First-principles data

We ran r2SCAN meta-GGA on TaTiCN in P-6m2, hexagonal and found that its density of states within about 0.2 eV of the Fermi level is 0.490 states/eV per atom, its spin polarisation near the Fermi level is -1.33 % and its largest spin moment on one atom is 0.563 μB. We ran DFT (PBEsol) on LaCuSnS3 in P21/m, monoclinic and found that its bulk modulus is 36 GPa. When ScPd2Zn2 in P-3m1, trigonal is calculated with DFT (PBEsol), the resistivity times mean free path, ρλ (along c) is 11.01 10⁻¹⁶ Ω m². We ran r2SCAN meta-GGA on HfFeNiSi2 in I-4m2, tetragonal (uniaxially strained by -0.8% along [001]) and found that its density of states within about 0.2 eV of the Fermi level is 0.492 states/eV per atom, its energy relative to the unstrained cell is 0.813 meV/atom and its uniaxial stress, positive in tension is -2.246 GPa. We ran HSE06 hybrid DFT on Cs2CaCl2I2 in I4/mmm, tetragonal and found that its calculated band gap is 5.41 eV. When Ge4S2SeTe in Cm, monoclinic (P = 0.5 GPa) is calculated with MACE-MPA-0 (machine-learned potential), the volume is 23.2 Å³/atom. When ZnPbSn2P3Sb in P1, triclinic ((100)-plane biaxial strain: +0.5%) is calculated with DFT (PBEsol), the energy relative to the unstrained cell is 0.169 meV/atom and the mean in-plane stress, positive in tension is 0.191 GPa. We ran vdW-DF3-opt2 on Zr2SSeTe2 in P3m1, trigonal (uniaxially strained by -0.5% along [11-20]) and found that its density of states within about 0.2 eV of the Fermi level is 0.267 states/eV per atom, its energy relative to the unstrained cell is 0.207 meV/atom and its uniaxial stress, positive in tension is -0.392 GPa. We ran HSE06 hybrid DFT on Be2HgZn3O6 in P3m1 and found that its calculated band gap is 1.19 eV. We ran DFT (PBEsol) on Sc2SSeH2 in P-3m1, trigonal and found that its elastic Debye temperature is 622.4 K. We ran Stillinger-Weber (force field) on Cd6S5Te in P3m1, trigonal and found that its lowest optical phonon at the zone centre (negative if imaginary) is 37.90 cm⁻¹. When Sc2WC2 in C2/c, monoclinic is calculated with r2SCAN+SOC, the calculated band gap is 0.00 eV. We ran SevenNet-0 (machine-learned potential) on BaMgIn3 in I-4m2 (+1% biaxial strain in the (001) plane) and found that its lowest optical phonon at the zone centre (negative if imaginary) is 24.24 cm⁻¹. We ran PBEsol0 on stannite-type copper zinc germanium selenide (uniaxially strained by -1.2% along [100]) and found that its calculated smallest direct gap is 1.551 eV, its energy relative to the unstrained cell is 0.507 meV/atom and its uniaxial stress, positive in tension is -0.623 GPa. Experiment gives unstrained Cu2ZnGeSe4 (I-4) a band gap of 1.38 eV (powder, diffuse reflectance). We ran r2SCAN meta-GGA on Ta3Sn in Cmmm and found that its volume is 18.5 Å³/atom. Measurements on Ta3Sn (Pm-3n) find a volume of 18.36 Å³/atom (diffraction). When Ir2Ni in P-3m1, trigonal (uniaxially strained by -2% along [11-20]) is calculated with DFT (PBEsol), the magnetic moment is 0.02 μB/atom. When Mo3AlNi2 in P3m1, trigonal is calculated with DFT (PBEsol), the formation energy is 0.11 eV/atom. We ran r2SCAN meta-GGA on InGa3P3Sb in P3m1, trigonal ((11-20)-plane biaxial strain: +1.6%) and found that its lattice constant a is 4.084 Å, its lattice constant c is 13.58 Å, its density is 4.618 g/cm³, its mean distance to the nearest neighbour is 2.445 Å, its shortest distance from Ga to its first shell of neighbours is 2.370 Å and its longest distance from Ga to its first shell of neighbours is 2.694 Å. When LaBiO2Cl2 in P4mm, tetragonal is calculated with DFT (PBEsol), the electron effective mass is 0.30 m_e. When BaAu2Ga2 in I4/mmm, tetragonal is calculated with revTPSS, the density of states within about 0.2 eV of the Fermi level is 0.563 states/eV per atom. When Mg2Zn2TeS3 in Cm, monoclinic is calculated with DFT (PBEsol), the shear modulus (Hill average) is 21.72 GPa, the Young's modulus (Hill average) is 57.98 GPa, the Poisson's ratio (Hill average) is 0.335, the longitudinal speed of sound in a polycrystal is 4.901 km/s and the transverse speed of sound in a polycrystal is 2.442 km/s. We ran r2SCAN meta-GGA on hcp cobalt (shear strain of +4.5% between the [1-100] and [0001] directions) (remark: doubtful: the cells may differ in a second way, such as a distortion that only some of them made, so their differences needn't come from the stated change; without LO-TO splitting) and found that its highest zone-center phonon is 279 cm-1. When HfV2Mn in Immm is calculated with r2SCAN meta-GGA, the volume is 14.5 Å³/atom. When Ca2Zn3S4Te in R3m, rhombohedral is calculated with DFT (PBEsol) (remark: doubtful: the gap is so narrow that the bands may be inverted), the hole mass (harmonic mean over directions) is 0.571 m_e. We ran r2SCAN meta-GGA on Ge5Si7 in P3m1, trigonal and found that its calculated band gap is 0.66 eV. When AuCd2InSe4 in Cm, monoclinic is calculated with PET-OMat-S (machine-learned potential), the formation energy is -0.46 eV/atom. When Cu2CdGeSe3Te in Cm, monoclinic (uniaxially strained by +0.5% along [010]) is calculated with DFT (PBEsol) (remark: without LO-TO splitting), the highest zone-center phonon is 251 cm-1. We ran HSE06 hybrid DFT on ordered GaAs0.25Sb0.75 in R3m, rhombohedral and found that its formation energy is -0.28 eV/atom. We ran r2SCAN+D4 on Ga4P3As in P3m1 and found that its calculated band gap is 1.38 eV. Experimentally, GaP0.75As0.25 (alloy, F-43m) has a band gap of 2.12 eV (300 K, indirect, single-crystal epitaxial film, optical measurement). When Ta4SiC2As in P-6m2, hexagonal is calculated with r2SCAN meta-GGA, the volume is 14.0 Å³/atom. We ran HSE12s on ScCoAgZn in Imm2, orthorhombic and found that its calculated band gap is 0.00 eV. When CsLi2BiBr6 in R-3, rhombohedral ((10-10)-plane biaxial strain: -1%) is calculated with DFT (PBEsol) (remark: without LO-TO splitting), the highest zone-center phonon is 259 cm-1.